Calculated properties

GGA-PBEsol gives Co3NiSi8 in Pm-3m, No. 221 (at p = 4 GPa) a V/N of 12.4 Å³ per atom.
GGA-PBE predicts that In3AsSb2 in Imm2, No. 44 (under uniaxial strain of +1.5% in the [100] direction) has a distance from indium to the furthest atom in its first coordination sphere of 2.875 angstrom and a mean lateral strain ε_lat of -0.440 %.
revPBE predicts that SiC in R3m, No. 160 has a calculated direct gap E_g,dir of 1.933 eV. Experimentally, SiC (cubic, F-43m) has a smallest direct gap of 6.0 eV (300 K).
GGA-PBEsol predicts that Pd2Au in Immm, No. 71 (sheared by +4.5% between the [100] and [010] axes) has a mean nearest-neighbour distance of 2.737 angstrom, a shortest Au nearest-neighbour distance of 2.747 angstrom and a distance from gold to the furthest atom in its first coordination sphere of 2.836 angstrom.
GGA-PBE gives Ag in Fm-3m, No. 225 a V/N of 17.8 Å³ per atom. Measurements on it find a volume of 17.05 Å³/atom (293 K, diffraction).
GGA-PBE gives BiIn2GaO6 in R3, No. 146 a crystallographic density D_x of 7.522 g cm⁻³, a mean nearest-neighbour distance of 2.101 angstrom, a unit-cell edge length a of 5.569 angstrom, a c-axis lattice parameter of 14.90 angstrom and a ⟨d_NN⟩ (Bi site, 6-fold coordination) of 2.413 angstrom.
AM05 gives Ti4HfCN4 in R3m (-2.25% biaxial strain in the (0001) plane) an electronic density of states near the Fermi level (within about 0.2 eV) of 0.336 states/eV per atom.
r²SCAN predicts that Ge3C in P3m1, No. 156 ((0001)-plane biaxial strain: -1.6%) has an electronic density of states near the Fermi level (within about 0.2 eV) of 0.154 states/eV per atom, a strain-induced change in total energy of 6.355 meV atom⁻¹ and an average in-plane stress (tensile positive) of -3.589 GPa.
r²SCAN predicts that NbZr2O6 in P-3m1, No. 164 has a V/N of 10.8 Å³ per atom.
MS2 gives CoPdGe in P4/nmm a magnetic moment of 0.28 μB/atom.
GGA-PBE predicts that IrPtSi2 in Pmn21, No. 31 has an electronic density of states near the Fermi level (within about 0.2 eV) of 0.129 states/eV per atom.
GGA-PBEsol gives Au3Cu5Sn8 in P-3m1, No. 164 a V/N of 19.8 Å³ per atom.
PET-OMat-S (machine-learned potential) predicts that PbSi2C2Sn in P3m1, No. 156 has an enthalpy of formation of 0.46 eV/atom.
r²SCAN gives BiFeO3 in R3c (+1% biaxial strain in the (10-10) plane) a calculated band-gap energy of 0.00 eV.
r²SCAN predicts that BaCd2PAs in P4mm has a crystallographic density D_x of 5.166 g cm⁻³, a mean nearest-neighbour distance of 2.770 angstrom, a unit-cell edge length a of 4.502 angstrom, a c-axis lattice parameter of 7.421 angstrom and a ⟨d_NN⟩ (Cd site, 8-fold coordination) of 2.971 angstrom.
PW91 predicts that SnCO4 in C2/m, No. 12 has a calculated band-gap energy of 1.46 eV.